| Formula | Symmetry | Case | Functional | Remark | Result | experiment |
|---|---|---|---|---|---|---|
| NdSF | P4/nmm | - | M08-HX | - | absorption edge at α = 10 μm⁻¹ 4.010 eV; power reflection coefficient at 589 nm 16.97 %; refractive index at 589 nm 2.401; imaginary part of the refractive index at 589 nm 0.000; refractive index at 193 nm 2.225; imaginary part of the refractive index at 193 nm 0.721 | refractive index = 2.04 (tetragonal, PbFCl type, least principal value, immersion) |
| C10H7N3 | P-1 | - | r2SCAN+D3(BJ) | - | cell volume per atom 10 Å3/atom | volume = 10.56 Å³/atom (293 K, diffraction) |
| AgCuIn2 | P-6m2 | - | DFT-r2SCAN | - | mean density of states in a window of roughly ±0.2 eV centred on EF 0.314 states/eV per atom | - |
| IrCo2NiSi4 | Pmmm | - | DFT (LDA) | - | mean density of states in a window of roughly ±0.2 eV centred on EF 0.535 states/eV per atom | - |
| Pb9SnBi2 | P4/mmm | - | PET-OMat-S (machine-learned potential) | - | elastic stiffness c44 7.81 GPa; Poisson's ratio νH in the Hill approximation 0.414; speed of sound (longitudinal, polycrystalline) 2.226 km s⁻¹; shear sound speed (polycrystalline) 0.852 km s⁻¹; Debye temperature from elastic constants 90.79 K | - |
| Sr2Rh4NiP3 | P-4m2 | +1% biaxial strain in the (100) plane | DFT-PBEsol | - | net magnetic moment μ 0.0 Bohr magnetons per atom | - |
| Mn3Fe3Pt2Ni2 | P4mm | - | DFT-PBEsol | - | mean density of states in a window of roughly ±0.2 eV centred on EF 0.803 states/eV per atom; DOS spin polarization near EF -3.70 %; largest local spin magnetic moment μ_spin 3.519 μB | - |
| Y4SiPTeSe | Imma | 50% unlike-species pairs, C2/m ordering | r2SCAN+SOC | - | theoretical electronic band gap 0.0 eV | - |
| VPd6In | P4/mmm | - | DFT-PBEsol | - | cell volume per atom 15 Å3/atom | - |
| ZnAl2SnN4 | Pm | - | HSE06@PBE | - | theoretical smallest direct gap 2.206 eV | - |
| Zr3Ni4Ge2Si2 | Immm | biaxial ε∥ = +3%, (010) plane | HISS | - | theoretical electronic band gap 0.0 eV | - |
| Sn2CrTe2F2 | P-4m2 | biaxial ε∥ = +3%, (001) plane | DFT-PBEsol | not the ground state | net magnetic moment μ 0.0 Bohr magnetons per atom | - |
| ordered Zr0.5Ti0.5MnCo | Imm2 | - | DFT-PBEsol | - | density 7.946 g/cm3; average nearest-neighbor distance ⟨dNN⟩ 2.456 Å | - |
| La4Al3In | C2/m | - | DFT-PBEsol | - | E_f -0.4 eV per atom | - |
| Nb2RuCo3Si4 | P-4m2 | pressure: 15 GPa | DFT (LDA) | - | theoretical electronic band gap 0.0 eV | - |
| Au2Sn3 | P63/mmc | - | DFT-PBEsol | - | theoretical electronic band gap 0.0 eV | - |